Calculated properties

compound, symmetry, case, theory, remark, result, measured
trigonal TiReSSe3, "P3m1, no. 156", -, HSE06+D3(BJ), -, net spin moment 0.15 μB per atom, -
SrB2ZrS3O3, P1, -, DFT (PBEsol), -, Debye temperature Θ_D from the average sound velocity 376.0 K, -
orthorhombic TiGeO4, "Cmmm, no. 65", +0.75% uniaxial strain along [001], rigid-ion Morse (force field), -, E(ε) − E(0) 0.703 meV per atom; uniaxial tensile stress (negative in compression) 3.009 GPa, -
monoclinic cadmium tin zinc telluride (CdSn2ZnTe4), "C2/m, no. 12", -, DFT (r2SCAN), -, formation energy -0.28 eV atom⁻¹, -
orthorhombic GeSiO4, "Cmmm, no. 65", +1.6% biaxial strain in the (010) plane, MACE-MPA-0 (machine-learned potential), -, E(ε) − E(0) 9.958 meV per atom; direction-averaged in-plane stress σ_ip (positive for tension) 10.85 GPa, -
monoclinic LaNi intermetallic, "C2/m, no. 12", -, DFT (r2SCAN), -, volume per atom 26.3 Å³/atom, -
monoclinic cesium silver hydride (Cs2Ag3H5), "C2/m, no. 12", on the lattice of Cs2Na3H5, DD-r2SCANH, -, computed direct band gap 2.743 eV, -
tetragonal Lu10CuAu intermetallic, "I4/mmm, no. 139", -1.2% uniaxial strain along [001], DFT (PBEsol), -, "near-Fermi-level density of states (DOS, window half-width ≈ 0.4 eV) 1.250 states/eV per atom; E(ε) − E(0) 0.708 meV per atom; uniaxial tensile stress (negative in compression) -0.626 GPa", -
monoclinic calcium vanadium oxide (Ca5VO6), "C2/m, no. 12", -2% uniaxial strain along [010], MACE-MPA-0 (machine-learned potential), not the ground state, volume per atom 13.4 Å³/atom, -
BaSrMgAs2, Cmc21, -, DFT (r2SCAN), -, a 4.543 Å; unit-cell edge length b 17.57 Å; c lattice constant 7.668 Å; density ρ 4.333 g/cm3; mean nearest-neighbor separation 2.899 Å, -
Ag2ZnSiTe4, I-4, -, B1WC, -, computed E_gap 1.59 eV, -
trigonal LaSn2 intermetallic, "P-3m1, no. 164", -, DFT (PBEsol), -, "near-Fermi-level density of states (DOS, window half-width ≈ 0.2 eV) 0.707 states/eV per atom; mean Fermi velocity ⟨v_F⟩ 5.265 10⁵ m/s; directionally averaged bare plasma frequency 4.917 eV; ħω_p,ab 5.296 eV; free-carrier plasma energy in the c direction 4.054 eV; ρ_0λ averaged over transport directions 13.42 10⁻¹⁶ Ω m²", -
BaInAu2Zn2, C2/m, -, DFT (r2SCAN), -, computed E_gap 0.00 eV, -
tetragonal KAgAlGaS4, "I-4, no. 82", -, DFT-LDA, -, formation energy -0.86 eV atom⁻¹, -
orthorhombic indium gallium sulfide (InGaS3), "Cmc2_1, no. 36", -3% uniaxial strain along [100], MACE-MPA-0+D3(BJ) (machine-learned potential), -, volume per atom 21.7 Å³/atom, -
rhombohedral lanthanum copper arsenide (LaCuAs2), "R-3m, no. 166", on the lattice of LaIrAs2, DFT (PBEsol), -, "near-Fermi-level density of states (DOS, window half-width ≈ 0.2 eV) 0.900 states/eV per atom; mean Fermi velocity ⟨v_F⟩ 4.547 10⁵ m/s; directionally averaged bare plasma frequency 5.504 eV; ħω_p,ab 5.830 eV; free-carrier plasma energy in the c direction 4.786 eV; ρ_0λ averaged over transport directions 8.725 10⁻¹⁶ Ω m²", -
tetragonal barium scandium tantalum oxide (Ba2ScTaO6), "P4/mmm, no. 123", -, DFT (PBEsol), -, volume per atom 13.8 Å³/atom, -
triclinic InAu2AsS4, "P1, no. 1", at 4 GPa, DFT (r2SCAN), -, volume per atom 21.0 Å³/atom, -
Cu2SiSeTe2, Cmc21, -, DFT (PBEsol), -, formation energy -0.09 eV atom⁻¹, -
NiAs-type PdTe, -, +2.4% uniaxial strain along [1-100], PET-OMat-S (machine-learned potential), -, volume per atom 22.2 Å³/atom, unstrained PdTe (P63/mmc): volume 21.17 Å³/atom (diffraction)
rhombohedral MgCN2, "R-3m, no. 166", at 16 GPa, DFT (r2SCAN), -, conduction-band effective mass 0.94 m_0, -
orthorhombic NbRuNiCu intermetallic, "Pmmm, no. 47", -, vdW-DF2, "doubtful: the average over energy may be far from the value at the Fermi level itself, and can even change the other way", "near-Fermi-level density of states (DOS, window half-width ≈ 0.2 eV) 0.363 states/eV per atom", -
cubic YScZnIn intermetallic, "F-43m, no. 216", -, DFT-LDA, doubtful: it includes the strain energy of another functional's geometry, formation energy -0.43 eV atom⁻¹, -
cubic Mn3Co intermetallic, "Pm-3m, no. 221", -, DFT (r2SCAN), doubtful, a 3.449 Å, -